- rhombohedral FeBiO3 in R3c, rhombohedral, +1.5% (0001) biaxial strain, out-of-plane dimension fixed: PBE+U max. atomic spin moment m_s 4.136 Bohr magnetons; vs expt.: unstrained FeBiO3 (R3c): ordered moment 3.75 μB (for Fe)
- AgTa in Cmmm, orthorhombic: r2SCAN formation energy per atom 0.38 eV/atom
- In2PAs in R3m, +2% uniaxial strain along [11-20]: LAK strain energy per atom 2.910 meV per atom, uniaxial stress (+ tensile, − compressive) 1.651 GPa
- ZrHf5N6 in P-6m2, hexagonal, at a pressure of 4 GPa: r2SCAN unit cell dimension a 3.127 Å, lattice constant c 16.21 Å, ρ_calc 12.91 g/cm3, avg. NN distance r_NN 2.250 Å, minimum first-shell distance around Hf 2.242 Å, longest Hf bond length in the first coordination shell 2.255 Å
- Hf3Si3N8 in R3, rhombohedral: PBE harmonic mean of the directional hole effective masses 1.542 m0
- β-Mo2HfO8 in C2/c, monoclinic, under biaxial strain of -2% in the (001) plane: PBEsol atomic volume 12.4 Å³/atom
- Zr3BaO6 in P4/mmm, tetragonal, constrained to the BaTi3O6 lattice: PW91 (remark: doubtful: the cells may be in different spin or electronic states, so their differences needn't come from the stated change) density of states within about 0.2 eV of the Fermi energy 0.476 states/eV per atom
- ordered Hf0.25Ti0.75N in C2/m, monoclinic, under biaxial strain of +4.5% in the (001) plane: PBEsol density of states within about 0.2 eV of the Fermi energy 0.469 states/eV per atom
- Fe13Lu3C2 in P6/mmm, hexagonal: PBE max. atomic spin moment m_s 2.340 Bohr magnetons
- Cr2SbTe2 in P63/mmc, hexagonal: LDA theoretical band gap E_g 0.00 eV
- PbMg in Pmma, orthorhombic, +3% (001) biaxial strain, out-of-plane dimension fixed: r2SCAN (remark: doubtful) density of states within about 0.2 eV of the Fermi energy 0.397 states/eV per atom, strain energy per atom 13.54 meV per atom
- 2H-WS2 in P63/mmc, hexagonal, -0.75% axial strain in the [11-20] direction: r²SCAN+D3(BJ) avg. transverse strain ε_T 0.137 %
- Cs2LiCoF6 in R-3m, +2% biaxial strain in the (0001) plane: PBE max. atomic spin moment m_s 3.097 Bohr magnetons
- CaLi2GeO4 in I-42m, tetragonal: PBEsol harmonic mean of the directional hole effective masses 2.286 m0
- Ni2PClBr2, nanosheet, uniaxial strain ε_yy = +1.5%, y in-plane and ⊥ shortest lattice vector: MACE-MPA-0 (machine-learned potential) strain energy per atom 0.504 meV per atom, uniaxial stress (tension positive) 0.384 N/m
- gamma-ZrH in P42/mmc, tetragonal, at a pressure of 3 GPa: LDA atomic volume 12.1 Å³/atom; vs expt.: ZrH (P42/mmc) at ambient pressure: volume 13.01 Å³/atom (diffraction)
- Na6S5O in P31m, trigonal, under biaxial strain of -1% in the (0001) plane: PBEsol strain energy per atom 0.978 meV per atom, mean in-plane stress σ_∥ (positive = tensile) -0.687 GPa
- Cd6S5Se in P3m1, trigonal: HSE06@PBE theoretical band gap E_g 1.70 eV
- Hg5CdTe6 in C2, monoclinic: LDA formation energy per atom -0.15 eV/atom
- Zn3PbS4 in R3m, rhombohedral: PBE (remark: doubtful: it includes the strain energy of another functional's geometry) formation energy per atom -0.65 eV/atom
- In3V3N8 in P-6: HSE06 theoretical band gap E_g 0.94 eV
- CaReSbBi in I4/mmm, tetragonal: PBE atomic volume 25.2 Å³/atom
- h-BN, uniaxial strain ∥ [11-20]: +1.6%, transverse dimensions constant: SCAN effective mass of electrons 0.53 m0
- SiSe2 in P-3m1, trigonal: rev-vdW-DF2 ρ_calc 4.758 g/cm3, avg. NN distance r_NN 2.485 Å, unit cell dimension a 3.503 Å, lattice constant c 6.110 Å, minimum nearest-neighbour distance for Si 2.485 Å; vs expt.: SiSe2 (Ibam): density 3.65 g/cm³
- Ag2I3 in R-3c, at 3 GPa: PBEsol density of states within about 0.2 eV of the Fermi energy 0.893 states/eV per atom
- cadmoselite (CdSe): PBEsol B_0 52 GPa; vs expt.: bulk modulus 53 GPa
- HfBaS3 in I4/mcm, tetragonal: PBE relative energy E_rel (reference: P4mm structure) -27.10 meV per atom
- Ni3ZnO4 in R-3m, rhombohedral, under biaxial strain of +1% in the (0001) plane: PET-OMat-S (machine-learned potential) strain energy per atom 1.880 meV per atom, mean in-plane stress σ_∥ (positive = tensile) 3.108 GPa
- LiBiV2O7 in C2, +0.8% uniaxial strain along [001]: PBEsol harmonic mean of the directional hole effective masses 1.347 m0, strain energy per atom 0.172 meV per atom, uniaxial stress (+ tensile, − compressive) 0.590 GPa
- Mo2S3Se in P3m1, +1.5% uniaxial strain along [1-100]: MACE-MPA-0+D3(BJ) (machine-learned potential) lowest Γ-point phonon frequency excluding acoustic modes (imaginary reported as negative) 22.70 cm^-1
- Ga4TeSe2S in P3m1: PBE+D3(BJ) harmonic mean of the directional hole effective masses 0.272 m0, VRH shear modulus G 18.90 GPa, polycrystalline Young's modulus (Hill) 46.97 GPa, elastic stiffness constant C11 88.34 GPa, elastic stiffness constant C12 22.71 GPa
- ZnPb2F6 in Immm, orthorhombic: LDA theoretical direct band gap 3.781 eV